DFT results

formula, symmetry, case, method, remark, result, measured
barium mercury selenide BaHgSe2, No. 62, -, r²SCAN+rVV10, -, formation energy -1.33 eV/atom, -
Zr2TiGeO8, No. 121, -, r2SCAN, -, crystal density 5.73 g/cc; energy above the lowest-energy combination of other phases 92 meV atom⁻¹; cohesive energy per atom 6.63 eV/atom, -
beryllium indium sulfide BeIn2S4, No. 121, -, HSE06, -, theoretical energy gap 2.77 eV, -
Li2ZnSiS4, No. 82, -, r2SCAN, -, magnetization M 0.00 μB per atom, -
α-CdSO4, No. 31, -, PBE, -, volume 13.1 Å^3/atom, volume 12.12 Å³/atom (diffraction)
MgB12S6, No. 166, spin polarization neglected, PBE, -, shear modulus G 77 GPa; Young's modulus (Y) 190 GPa, -
Na2CuBe3P3, Cm, -, r²SCAN+rVV10, -, magnetization M 0.00 μB per atom, -
K2NiF4-type Ba2ZrO4, -, -, r²SCAN+rVV10, -, volume 16.8 Å^3/atom, volume 17.16 Å³/atom (diffraction)
Ti3O3(BO3), No. 176, -, PBE, -, "maximum magnetic moment on an individual atom 0.57 μB; net magnetization 0.00 T; absolute spin polarisation at the Fermi level 0.0 %; lowest energy among non-FM spin configurations, referenced to FM -16 meV per magnetic atom", -
LiCaAu intermetallic, No. 216, -, r2SCAN, -, volume 25.8 Å^3/atom, -
Gd3MnI3, P21/m, -, PBE, -, maximum magnetic moment on an individual atom 7.16 μB; net magnetization 0.00 T; absolute spin polarisation at the Fermi level 0.0 %, -
gold thorium fluoride Au2ThF6, No. 72, -, HSE06, -, theoretical smallest valence-to-conduction band separation at the same k-point 2.24 eV, -
Ti3PtB4, Pmmm, -, PBE, -, magnetization M 0.00 μB per atom, -
manganese iron antimonide Mn4FeSb5, No. 15, -, r2SCAN, -, formation energy -0.15 eV/atom, -
Lu2Mn2O7, Fd-3m, -, r²SCAN+U, the magnetic order is undecided, magnetization M 0.55 μB per atom, "saturation moment per atom 0.4727 μB (powder, 5 K, magnetization versus field)"
ζ-Fe2N-type V2C, -, -, PBE, -, bulk elastic modulus 244 GPa, -